Simulation summary

gadolinium vanadate (#141) / HSEsol (remark: in its own antiferromagnetic order) / magnetic moment 0.00 μB per atom
Pb2Nb2O3(SeO3)4 (C2/c), on the r2SCAN structure / HISS / calculated band gap 4.35 eV; vs experiment: Pb2Nb2O3(SeO3)4 (monoclinic): band gap = 3.15 eV
rhenium heptoxide (#19) / LDA / lattice constant a 5.223 Å / lattice constant b 12.036 Å / lattice constant c 15.013 Å; vs experiment: a = 5.448, b = 12.508, c = 15.196 Å (diffraction, on the paper's own axes)
Ba4 Ga5 Li1 Se12 (#114) / revPBE / volume 29.8 Å³ per atom; vs experiment: volume = 27.35 Å³/atom (93 K, diffraction)
lithium tetrafluoroberyllate (#148) / revPBE / formation energy -3.03 eV per atom; vs experiment: formation enthalpy = -2274 kJ/mol (298 K)
natalyite (NaVSi$_{2}$O$_{6}$) / PBE+U (remark: in its own antiferromagnetic order) / magnetic moment 0.00 μB per atom
C40 niobium disilicide (#180) / r2SCAN+D3 / volume 14.3 Å³ per atom; vs experiment: volume = 14.60 Å³/atom (diffraction)
triclinic silver dimolybdate / revPBE (remark: it relaxed far from the starting structure) / formation energy -1.42 eV per atom
Bi2CdS4 (C2/m) / rVV10 / calculated band gap 1.21 eV
RbTi2(PO4)3 (R-3c) / PBE / isotropic shear modulus 57.0 GPa / isotropic Young's modulus 147 GPa / isotropic Poisson's ratio 0.287 / elastic constant C11 164 GPa / elastic constant C12 66.0 GPa / elastic constant C13 95.4 GPa
ZrAu2 (I4/mmm) / rev-vdW-DF2 / lattice constant a 3.571 Å / lattice constant c 8.799 Å; vs experiment: a = 3.53 Å (MoSi2 type)
olivine-type Tm$_{2}$ZnS$_{4}$ / HSE06+D3 (remark: 4f levels left out) / calculated least direct gap 3.29 eV; vs experiment: band gap = 3.6 eV (olivine type)
Ag2MoO4 (Fd-3m) / HSE06 (remark: the highest polar mode's) / TO phonon at Γ 801 cm⁻¹
hexagonal close-packed titanium / revTPSS / elastic constant C33 206 GPa / elastic constant C44 47.8 GPa / elastic constant C66 52.5 GPa; vs experiment: C33 = 181 GPa (α (hcp), single crystal, 298 K), C44 = 46.7 GPa (hexagonal, single crystal, 293 K), C66 = 35 GPa (hcp)
Gd1 Pt2 (#227) / PBE / lattice constant a 7.729 Å; vs experiment: a = 7.634 Å (diffraction)
manganese(II) tungstate (#13) / MS2 / formation energy -2.06 eV per atom; vs experiment: formation enthalpy = -1305 kJ/mol, or -2.254 eV/atom (monoclinic, 298 K)
YAu2 (I4/mmm) / HSEsol / volume 20.2 Å³ per atom
D019 lanthanum trialuminide / LAK / formation energy -0.47 eV per atom; vs experiment: formation enthalpy = -176 kJ/mol, or -0.456 eV/atom (powder, direct calorimetry)
kagome metal CsTi$_{3}$Bi$_{5}$ / BLYP / magnetic moment 0.00 μB per atom
Eu1 Ge1 K2 Se5 (#14) / PBE+D3 (remark: in its own antiferromagnetic order) / magnetic moment 0.00 μB per atom
HfRh (Pm-3m) / PET-OMat (a learned potential that was trained on PBE), at its own relaxed structure and not DFT's / volume 17.4 Å³ per atom; vs experiment: volume = 16.80 Å³/atom (diffraction)
Heusler Co$_{2}$MnSn / vdW-DF-cx / lattice constant a 5.914 Å; vs experiment: a = 6.003 Å (Cu2MnAl type)
Ge1 In2 Li2 Se6 (#9) / r2SCAN / volume 26.5 Å³ per atom; vs experiment: volume = 25.68 Å³/atom (296 K, diffraction)
alpha-cadmium sulphate, geometry optimized with r2SCAN / RPA / formation energy -1.51 eV per atom; vs experiment: formation enthalpy = -933.4 kJ/mol (single crystal, 298 K)
1:2 ordered perovskite barium magnesium tantalate / vdW-DF-cx / volume 13.6 Å³ per atom; vs experiment: volume = 13.65 Å³/atom (diffraction)
monoclinic gallium sesquisulfide / r2SCAN+D4 / highest phonon at Γ with LO-TO splitting 435 cm⁻¹; vs experiment: Ga2S3 (γ, F-43m): zone-centre LO phonon = 10.8 THz (298 K, infrared reflectivity)
Pd2In3 (P-3m1) / PBEsol / lattice constant a 4.535 Å / lattice constant c 5.501 Å; vs experiment: a = 4.537, c = 5.508 Å
xenotime terbium orthophosphate / r2SCAN (remark: the highest polar mode's) / TO phonon at Γ 1052 cm⁻¹
Au2 Lu1 (#139) / PBE0 / lattice constant a 3.657 Å / lattice constant c 8.989 Å; vs experiment: a = 3.623, c = 8.875 Å (MoSi2 type)
Gd211 (#62) / r2SCAN+D4 (remark: in its own antiferromagnetic order) / magnetic moment 0.00 μB per atom
ZnWO4 (P2/c) / BEEF-vdW / lattice constant a 4.753 Å / lattice constant b 5.862 Å / lattice constant c 4.968 Å / cell angle β 90.90 degrees; vs experiment: a = 4.68, b = 5.712, c = 4.933 Å (wolframite, powder x-ray diffraction, on the paper's own axes)
wurtzite-derived Zn$_{2}$PN$_{3}$ / MS2 / lattice constant a 9.297 Å / lattice constant b 5.443 Å / lattice constant c 4.925 Å; vs experiment: a = 9.418, b = 5.44, c = 4.948 Å (powder X-ray diffraction, on the paper's own axes)